Computed values

Within DFT (PBEsol), L12 Au3Ag in Pm-3m is found to have a theoretical VBM–CBM gap of 0.00 eV.
intermetallic Zn3Bi2 in Pn-3m, no. 224 was studied in DFT (PBEsol), where its mean atomic volume equals 26.7 A^3/atom.
Within DFT-LDA, Sb2Se2Te in R-3m (+2% biaxial strain in the (0001) plane) is found to have a lowest optical phonon frequency at Γ (imaginary shown as negative) of 59.33 cm^-1.
the magnesium cadmium zinc oxide MgCd2ZnO4 in Amm2, no. 38 was studied in MACE-MPA-0 (machine-learned potential), where its mean atomic volume equals 14.5 A^3/atom.
Within DFT (PBE), GaAlO3 in R32 is found to have a theoretical Eg^dir of 4.213 eV. When GaAlO3 (alloy, R-3c) is measured, the band gap is 6.45 eV (film, XPS energy-loss onset).
Within DFT (PBEsol), the rubidium tantalum oxide RbTa2O5 in Cmmm, no. 65 is found to have a ΔHf of -2.69 eV per atom.
the zirconium titanium nickel silicide Zr2TiNiSi4 in Pm, no. 6 was studied in DFT (PBEsol), where its unit cell dimension a equals 5.058 Å, its unit-cell parameter b equals 3.670 Å, its cell length c equals 6.828 Å, its mass per unit volume equals 5.344 g/cc, its mean nearest-neighbour (NN) spacing equals 2.437 Å and its β (conventional cell) equals 100.3 deg.
Within DFT (PBE), the magnesium tin oxide MgSnO2 in R-3m, no. 166 (with the lattice vectors of MgZnO2) is found to have a DOS near EF (about ±0.2 eV) of 0.148 states/eV per atom.